Computed values

Within PBEsol+D3(BJ), MgAgCl3 in R-3 (remark: doubtful: it includes the strain energy of another functional's geometry) is found to have a formation energy per atom of -1.34 eV atom⁻¹.
Within DFT-PBEsol, Sc3AgIn2 in P4/mmm is found to have a ρλ product along [001] of 15.58 10⁻¹⁶ Ω m².
MnPtNi4 in Cmmm was studied in r2SCAN+rVV10 (remark: doubtful: it includes the strain energy of another functional's geometry), where its formation energy per atom equals -0.22 eV atom⁻¹.
V2Al3Zn3 in C222 was studied in DFT-PBEsol, where its ρ equals 5.599 g cm⁻³, its mean nearest-neighbour distance equals 2.586 angstrom, its a-axis lattice constant equals 5.184 angstrom, its unit-cell edge length b equals 8.359 angstrom, its unit-cell parameter c equals 5.188 angstrom and its average bond length from Al to its 12 closest atoms equals 2.719 angstrom.
Within vdW-DF-cx, SnPbGe4 in Imm2 (+2.25% shear strain between [010] and [100]) is found to have a density of states within about 0.2 eV of the Fermi energy of 0.159 states/eV per atom, a strain-induced change in total energy of 0.875 meV atom⁻¹ and a τ of 0.368 GPa.
Co4ZrTaSi4 in Cmmm (biaxially strained by -0.8% in the (001) plane) was studied in DFT-r2SCAN (remark: without LO-TO splitting), where its highest Γ-point phonon frequency equals 564 1/cm.
Within DFT-r2SCAN, Sn4SSe2Te in Cmmm is found to have a ρ of 5.950 g cm⁻³, a mean nearest-neighbour distance of 2.972 angstrom, an a-axis lattice constant of 8.535 angstrom, a unit-cell edge length b of 12.09 angstrom, a unit-cell parameter c of 4.286 angstrom and a mean bond length between the Sn site and its 6 nearest neighbours of 3.026 angstrom.
As measured, unstrained ZrSe3 (P21/m) has a volume of 23.89 Å³/atom (diffraction). ZrSe3 in P21/m (uniaxial strain ∥ [010]: +2%) was studied in GFN1-xTB (tight binding), where its mean atomic volume equals 22.2 Å³ per atom.
Ga2IBr3 in Cm was studied in HSE06+D3(BJ), where its calculated band gap equals 3.15 eV.
ScPb in Cmcm was studied in DFT-r2SCAN, where its lowest optical phonon frequency at Γ (imaginary shown as negative) equals 38.74 1/cm.
Hf2RuCu in P4/mmm was studied in DFT-PBEsol, where its density of states within about 0.2 eV of the Fermi energy equals 0.702 states/eV per atom, its mean Fermi speed equals 3.587 10⁵ m/s, its arithmetic mean of the Voigt and Reuss shear moduli equals 66.43 GPa, its isotropic Young's modulus in the Voigt–Reuss–Hill (VRH) scheme equals 176.4 GPa, its elastic modulus C11 equals 272.9 GPa and its elastic modulus C12 equals 130.7 GPa.
Within DFT-r2SCAN, SrPtAs2O8 in C2/m (on the lattice of BaPtAs2O8) is found to have a calculated band gap of 1.74 eV.